Simulation summary

At the DFT (r2SCAN) level, orthorhombic Ga4BiSb3 in Pmn21 shows a volume per atom of 29.6 Å^3/atom.

At the DFT-PBEsol level, tetragonal Sc2ZrC4 in P4/mmm shows a volume per atom of 11.7 Å^3/atom.

At the DFT (r2SCAN) level, tetragonal Zn4Sn3O10 in P-421m shows a volume per atom of 11.8 Å^3/atom.

At the r²SCAN+rVV10 level, cubic La3BiO in Pm-3m shows a volume per atom of 25.7 Å^3/atom.

According to DFT (r2SCAN), trigonal Fe10Co3Si11 in P3 has a volume per atom of 11.0 Å^3/atom.

At the r²SCAN+rVV10 level, InSiSe3 in R-3 shows a volume per atom of 25.0 Å^3/atom.

According to r²SCAN+rVV10, tetragonal CsAlTe2 in I4/mcm has a volume per atom of 36.5 Å^3/atom.

According to DFT (r2SCAN), Sc5CN4 in I4/m has a volume per atom of 11.7 Å^3/atom.

At the DFT (r2SCAN) level, NiHfGe2O7 in P1 shows a volume per atom of 12.4 Å^3/atom.

According to DFT (r2SCAN), r-BS in R-3m has a volume per atom of 14.5 Å^3/atom.

At the hybrid DFT (HSE06) level, trigonal Al4GeSiAs4 in P3m1 shows a volume per atom of 22.6 Å^3/atom.

At the HSEsol level, IrSiTe in Pbca shows a volume per atom of 18.4 Å^3/atom.

According to r²SCAN+rVV10, monoclinic HgTe6 in C2 has a volume per atom of 33.4 Å^3/atom.

At the hybrid DFT (HSE06) level, orthorhombic ZnBe3Se4 in Pmm2 shows a volume per atom of 18.4 Å^3/atom.

According to DFT (r2SCAN), tetragonal TmAgTe2 has a volume per atom of 28.9 Å^3/atom.

At the r²SCAN+rVV10 level, orthorhombic CaAg2 in Imma shows a volume per atom of 22.6 Å^3/atom. In the lab, it shows a volume of 23.05 Å³/atom (diffraction).